First-principles data

DFT-r2SCAN gives MgBe2SeS2 (space group Cc, #9) (+1.2% uniaxial deformation along [001]) an average volume per atom of 18 A^3/atom. r2SCAN+SOC gives In5N4P (space group R3m) an average volume per atom of 17 A^3/atom. DFT-PBEsol gives PtMn (space group Pm-3m, #221) (remark: not the ground state) an average volume per atom of 15 A^3/atom. In the lab, PtMn (P4/mmm) shows a volume of 14.66 Å³/atom (diffraction). optB88-vdW predicts that MgSc3O (space group Pm-3m, #221) has an average volume per atom of 18 A^3/atom. r2SCAN+SOC predicts that TaRh2 (space group Cmcm, #63) ((010) plane strained biaxially by -1.2%) has an average volume per atom of 15 A^3/atom. DFT-PBEsol gives CdTl4Sb4Te (space group R3m, #160) an average volume per atom of 36 A^3/atom. DFT-PBEsol gives Al2BP3 (space group Imm2, #44) ((001) plane strained biaxially by +1.5%) an average volume per atom of 17 A^3/atom. MS2 predicts that γ-MoC (space group P-6m2, #187) has an average volume per atom of 10 A^3/atom. r2SCAN+SOC predicts that ordered Hf0.25Zr0.75VN (space group I4mm, #107) has an average volume per atom of 13 A^3/atom. MACE-MPA-0 (machine-learned potential) gives ZnS (space group P3m1, #156) an average volume per atom of 20 A^3/atom. In experiments on ZnS (16-layer polytype, P63mc), the volume is 19.78 Å³/atom (diffraction). DFT-r2SCAN predicts that ordered Ge0.2Si0.8 (space group I-4m2, #119) has an average volume per atom of 21 A^3/atom. DFT-r2SCAN gives CsLi2Bi (space group Pmmn, #59) an average volume per atom of 34 A^3/atom.